Simulation summary

Formula, Space group, Case, measured, Theory, Remark, Calculated E_gap [eV]
BiMgK, "P4/nmm, tetragonal", at 8 GPa, "BiMgK (P4/nmm) at ambient pressure: band gap = 0.02 eV (single crystal, 5.2 K, scanning tunnelling spectroscopy)", QSGW, -, 2.13
hexagonal-diamond Ge, "P63/mmc, hexagonal", +3% shear strain between [0001] and [11-20], -, B1WC, doubtful: the gap is so narrow that the bands may be crossed or inverted, 0.11
IrGe, P4/nmm, -, "IrGe (phase not stated): band gap = 0 eV (a metal, no gap)", r2SCAN, -, 0.00
AgCu2Sr2, "Immm, orthorhombic", -, -, HSE06, -, 0.00